| compound | symmetry | case | method | remark | result | measured |
|---|---|---|---|---|---|---|
| LuSiGeTaO8 | I-4m2 | - | r²SCAN | doubtful | hole mass (harmonic mean over directions) 1.618 m_e | - |
| PtFe | R-3m | -3% biaxial strain in the (0001) plane | r²SCAN | not the ground state | density of states within about 0.4 eV of the Fermi level 0.816 states/eV per atom; largest spin moment on one atom 2.912 μB | unstrained PtFe (P4/mmm): ordered moment = 2.8 μB (for Fe) |
| HfTiZr2O8 | C222 | - | r²SCAN | doubtful: it includes the strain energy of another functional's geometry | formation energy -3.60 eV per atom | - |
| Nb2Mo2CO3 | P3m1 | on the lattice of Nb2Mo2CN3 | SCAN | - | density of states within about 0.2 eV of the Fermi level 0.522 states/eV per atom | - |